First-principles data

formula, symmetry, case, functional, volume [Å³/atom], experiment
AgPdZr4, #123, -, PBEsol, 20.0, -
SnPbNa2Cl6, #146, -, PET-OMAD-S (machine-learned potential), 28.1, -
Cr4MnCaSe8, #216, [111] axis strained uniaxially by +1%, HSE06, 23.2, -
Te2As2S, R-3m, -, rVV10, 26.8, -
zinc-blende BeSe, -, -, PBEsol, 16.9, -
Cd3SSe2, #12, -, PET-OMat-S (machine-learned potential), 22.9, -
BiSr2F2, #139, -, GAM, 25.5, -
Zr3STe5, #156, -, rVV10, 30.0, -
chalcopyrite SnZnN2, #122, -1% equibiaxial strain in (001), r2SCAN, 13.4, -
Hg3CdS4, #215, -, r2SCAN, 26.0, -
HgP2, #194, at p = 4 GPa, HSE06+D3(BJ), 18.7, -
BaCdPt2Al, I-4m2, -, r²SCAN+D3(BJ)-ATM, 22.2, -
InSb-I, -, -, PET-MAD-S 1.6+D3(BJ) (machine-learned potential), 34.4, volume = 34.12 Å³/atom (diffraction)
AgCoEr, #74, -, PET-OMat-S (machine-learned potential), 17.9, -
MoHgO4, #15, -, r2SCAN, 13.8, volume = 13.58 Å³/atom (diffraction)
ThSe2Cl2, C2/m, -3% biaxial strain in the (001) plane, rVV10, 28.6, -